First-principles data

| crystal | space group | case | method | calculated band gap [eV] | experiment |
|---|---|---|---|---|---|
| Sc2Si2Se7 | C2/m | - | PBEsol | 0.2 | - |
| Rb2AuH | R-3m, rhombohedral | - | WC+SOC | 2.1 | - |
| ordered FrBa0.5Sr0.5F3 | Fm-3m, cubic | +1% (111) biaxial strain | HISS | 8.4 | - |
| foordite SnNb2O6 | - | - | PBEsol | 1.7 | band gap 2.3 eV |
| InGaP2 | P3m1 | - | SCAN | 1.0 | InGaP2 (alloy, F-43m): band gap 1.9 eV (295 K) |
| InSbS | P21/m | - | HSE06 | 1.4 | - |
| V4WAl | P4/mmm, tetragonal | - | PBEsol | 0.0 | - |
| double perovskite Rb2NaInF6 | - | - | HSE06 | 7.7 | - |
| ordered Sc0.6Ga0.2Al0.2N | I4mm, tetragonal | - | HSE06 | 1.4 | - |
| HfPd3 | Pm-3m, cubic | - | HSE06 | 0.0 | - |
| alpha-Ti | P63/mmc, hexagonal | - | HSE12s+SOC | 0.0 | band gap 0 eV (a metal, no gap) |
| AgSnSb | Ima2, orthorhombic | - | r2SCAN-L | 0.0 | - |